According to SCAN, a neutral vacant Ge site (site 7 of 8) in Ge2Si (P3m1) (simulation box of 48 atoms) (remark: doubtful) has a total spin moment ms of the cell of 0.222 Bohr magnetons and a highest spin moment of any atom of 0.079 Bohr magnetons.

At the DFT-PBE level, the (110) surface of antifluorite disodium telluride (12.9 Å thick layer) shows a VBM depth below vacuum of 4.63 eV.

At the DFT-r2SCAN level, the (110) surface of molybdenum (17.9 Å thick layer) shows an E_vac − EF of 4.61 eV. Experiment gives the (110) surface of Mo (Im-3m) a work function of 4.95 eV ((110) face).

At the DFT-r2SCAN level, the (100) surface of Ga2AlSb3 (I-4m2) (4.4 Å film) shows an E_vac − E_CBM of 3.91 eV.

At the DFT-PBE level, half-Heusler ScAuSn (F-43m) shows a length of lattice vector a of 6.513 Å, a density of 8.672 g/cm^3, an average nearest-neighbour interatomic distance of 2.820 Å and an average distance d_avg from Sc to the 4 nearest atoms of 2.820 Å. As measured, it has a = 6.419 Å (diffraction).

At the DFT (LDA) level, the (100) surface of Cr3GeN (P-421m) (10.6 Å thick layer) (remark: doubtful: it includes the strain energy of another functional's geometry) shows a surface energy of 2.64 J m⁻².

According to LAK, a Ba atom occupying a Th lattice site in thorium digermanide (Cmmm) (25% Ba-doped) has a mean density of states in a window of roughly ±0.4 eV centred on EF of 0.403 states/eV per atom.

According to DFT-PBEsol, the (11-20) surface of InGaAlSb3 (P3m1) (4.4 Å thick layer) has a VBM depth below vacuum of 4.95 eV.

At the PET-OMat-S (machine-learned potential) level, the (101) surface of SrCo2As2 (I4/mmm) (7.5 Å thick layer) shows a surface energy of 0.81 J m⁻².

At the rSCAN level, the (10-10) surface of wurtzite InN (P63mc) (9.3 Å film) shows a VBM depth below vacuum of 5.38 eV.

At the DFT-PBE level, the (010) surface of Pt2GeSi (Pmn21) (11.6 Å thick layer) shows a mean density of states in a window of roughly ±0.2 eV centred on EF of 0.293 states/eV per atom.

According to DFT (LDA), a Cu atom occupying a Ni lattice site (site 1 of 4) in Fe2PtNi9 (P4/mmm) (11.1% Cu-doped) has a mean density of states in a window of roughly ±0.4 eV centred on EF of 1.068 states/eV per atom, a spin polarisation in the vicinity of the Fermi level of -49.22 %, a total spin moment ms of the cell of 10.29 Bohr magnetons and a highest spin moment of any atom of 2.749 Bohr magnetons.

According to SevenNet-0 (machine-learned potential), a neutral native Te interstitial in NbWS2Te2 (P-6m2) (24 atoms per supercell, pure elements as reference) (remark: doubtful: it includes the strain energy of another functional's geometry) has an E_f of 3.97 eV.

According to DFT-r2SCAN, the (010) surface of diniobium pentoxide (Pmmn) (12.8 Å thick layer) has an average nearest-neighbour interatomic distance of 1.859 Å, a separation of the film's two opposite outermost atomic planes of 11.02 Å and a smallest interatomic separation of 1.779 Å.

At the WC level, CoPtPd4Ni2 (R3m) shows a magnetization M of 0.55 μB/atom.

At the DFT-PBEsol level, the (001) surface of rock-salt ZnO (Fm-3m) (6.4 Å film) shows an average nearest-neighbour interatomic distance of 2.117 Å, a separation of the film's two opposite outermost atomic planes of 4.295 Å and a smallest interatomic separation of 2.101 Å.

According to DFT-r2SCAN, the (11-20) surface of HfZrSe4 (R-3m) (5.0 Å film) (remark: doubtful: it includes the strain energy of another functional's geometry) has a surface energy of -0.16 J m⁻².

According to PBE+D3(BJ), Au3Mg2 (P-3m1) has a mean density of states in a window of roughly ±0.2 eV centred on EF of 0.340 states/eV per atom.

At the DFT-PBEsol level, a Ni atom occupying a Zn lattice site (site 1 of 2) in MgZn3O4 (I-42m) (sublattice concentration 1/12) shows a length of lattice vector a of 4.570 Å, a length of lattice vector c of 9.019 Å, a mean dopant-site bond length (CN = 4) of 1.946 Å and a relative change in mean atomic volume of -0.177 %.

According to PBEsol+D3(BJ), the (11-20) surface of PbSiC2 (R3m) (3.4 Å thick layer) (remark: doubtful: it includes the strain energy of another functional's geometry) has a surface energy of 1.46 J m⁻².

At the r2SCAN+rVV10 level, P substituting for Se (site 3 of 3) in SnGeSSe3 (P3m1) (1 in 12) (remark: doubtful: it includes the strain energy of another functional's geometry) shows a ΔE_sub of 1.63 eV.

At the DFT-PBEsol level, the (100) surface of TiMoCu2 (Pmn21) (8.8 Å film) (remark: doubtful: it includes the strain energy of another functional's geometry) shows a surface energy of 1.94 J m⁻².

At the DFT-PBEsol level, NaLiNb2O6 (R3) shows a heat of formation of -2.62 eV/atom.

At the DFT-r2SCAN level, InAl2Sb3 (Imm2) shows a calculated bandgap energy of 1.27 eV.